Calculated properties

crystal & space group & case & method & remark & result & lab value \\
\hline
VPd9Zn2 & P4/mmm, No. 123 & neutral point defect v_Pd (site 3 of 4), 48-atom cell & DFT-r2SCAN & - & electronic density of states near the Fermi level (within about 0.4 eV) 0.824 states/eV per atom & - \\
V3N2 & R-3c, No. 167 & - & DFT (LDA) & doubtful: it includes the strain energy of another functional's geometry & formation enthalpy -1.38 eV per atom & - \\
CdZn4Se2Te3 & Cm, No. 8 & - & Stillinger-Weber (force field) & - & minimum optical phonon frequency ω_min at the Γ point (imaginary modes negative) 54.25 cm^-1 & - \\
NbPt9Zn2 & P4/mmm, No. 123 & point defect Al_Zn, 1 in 4 & DFT-r2SCAN & - & electronic density of states near the Fermi level (within about 0.4 eV) 0.537 states/eV per atom & - \\
Hf2Ti3Rh & R-3m & neutral Hf-on-Ti antisite, 24-atom cell & DFT-PBEsol & - & electronic density of states near the Fermi level (within about 0.4 eV) 1.186 states/eV per atom & - \\
Y6BS5 & C2/m, No. 12 & (100) surface, 9.4 Å film & DFT-r2SCAN & - & vacuum work function 3.34 eV & - \\
YTaO4 (yttrium orthotantalate) & I41md, No. 109 & - & MS2 & doubtful: it includes the strain energy of another functional's geometry & formation enthalpy -3.32 eV per atom & YTaO4 (M' monoclinic, P2/c): formation enthalpy -2067 kJ/mol (powder, 298 K, oxide melt solution calorimetry with literature oxide enthalpies) \\
Ba3Sc2NbO9 & P-3m1, No. 164 & neutral point defect V_Ba (site 1 of 2), 30-atom cell & OFR2 & - & electronic density of states near the Fermi level (within about 0.4 eV) 0.706 states/eV per atom & - \\
YPt3As & I4mm & (100) surface, 4.0 Å film & DFT-HSE06 & - & vacuum work function 3.95 eV & - \\
Zr5C4N & Immm & neutral C vacancy (site 2 of 2), 30-atom cell & DFT-r2SCAN & - & average outward movement of the atoms coordinating the defect site 0.109 Å; maximum host-atom displacement 0.131 Å & - \\
MoCuAl10 & P-1, No. 2 & neutral point defect V_Al (next to 10 Al, 1 Cu and 1 Mo), 36-atom cell, from the pure elements & DFT-r2SCAN & - & defect formation energy 0.43 eV & - \\
Y3PdZn3Si2 & P31m, No. 157 & neutral point defect V_Y, 27-atom cell, from the pure elements & r2SCAN+D3(BJ) & - & defect formation energy 4.03 eV & - \\
Cu6TaNbSe8 & F-43m, No. 216 & point defect As_Se (next to 3 Cu and 1 Nb), 12.5% As & DFT-HSE06 & - & calculated maximum bandgap in the neighbourhood of the Fermi energy 2.031 eV; calculated energy separation between the highest filled and lowest empty states 0.000 eV & - \\
TiTe4 & - & (110)-oriented slab, about 14 Å thick & DFT-PBEsol & - & vacuum work function 4.34 eV & - \\
Mn6Co5Ni & Immm, No. 71 & - & BEEF-vdW & - & calculated Eg 0.00 eV & - \\
Ti3MoAl2 & P-3m1, No. 164 & - & DFT-PBEsol & - & minimum optical phonon frequency ω_min at the Γ point (imaginary modes negative) 141.1 cm^-1 & - \\
CrB-type yttrium monosilicide & - & - & DFT-HSE06 & - & electronic density of states near the Fermi level (within about 0.4 eV) 0.417 states/eV per atom & - \\
Mg3ZrAu2 & Pmc21, No. 26 & - & HLE17 & - & electronic density of states near the Fermi level (within about 0.4 eV) 0.539 states/eV per atom & - \\
YScSb & P4/nmm, No. 129 & (100) surface, 10.7 Å film & MACE-MPA-0 (machine-learned potential) & - & γ_surf 1.00 J/m^2 & - \\
LaSnSe & P4/nmm, No. 129 & (100) surface, 16.7 Å film & r2SCAN+SOC & - & γ_surf 0.90 J/m^2 & - \\
D022 VAl3 & I4/mmm & Zn substituting for Al (site 2 of 2), 1 in 27 & HISS & - & electronic density of states near the Fermi level (within about 0.4 eV) 0.234 states/eV per atom & - \\
ScTi3In3 & P63/m, No. 176 & (0001) surface, 9.4 Å film & DFT-r2SCAN & - & calculated Eg 0.00 eV & - \\
FrCrN2 & Fd-3m, No. 227 & point defect Mo_Cr, 1 in 8 & DFT-PBEsol & - & ΔE_sub 0.05 eV & - \\
MoCo2Ni & I4/mmm, No. 139 & neutral point defect Mo_Ni, 32-atom cell & DFT-r2SCAN & - & average outward movement of the atoms coordinating the defect site 0.036 Å; maximum host-atom displacement 0.074 Å & - \\
A-type yttrium(III) oxide & - & point defect Mo_Y, 1 in 12 & DFT-PBEsol & - & total magnetic moment per cell 3.002 Bohr magnetons & - \\
Pt2S2SeTe & P3m1 & - & rev-vdW-DF2 & - & electronic density of states near the Fermi level (within about 0.4 eV) 0.231 states/eV per atom & - \\
BeZnS2 & I-42d, No. 122 & - & DFT-r2SCAN & - & a 5.155 Å; unit-cell parameter c 10.13 Å & - \\
Nb5Al3 & I4/mcm, No. 140 & - & PET-OMAD-S (machine-learned potential) & without LO-TO splitting & highest phonon wavenumber at q = 0 (without LO–TO splitting) 487 cm^-1 & - \\
CaY2Pd & P4/mmm, No. 123 & (110) surface, 7.5 Å film & TM & - & vacuum work function 3.03 eV & - \\
RbO8 & P4/mmm & neutral Li interstitial, 36-atom cell, Rb-rich & PET-OMAD-S (machine-learned potential) & doubtful: it includes the strain energy of another functional's geometry & defect formation energy -2.20 eV & - \\
CdSiP2 & I-42d & (110) surface, 6.0 Å film & HISS+SOC & - & electron affinity (EA) 4.56 eV & - \\
Ba2CaRuSe6 & C2/m & - & DFT-r2SCAN & - & calculated Eg 0.00 eV & - \\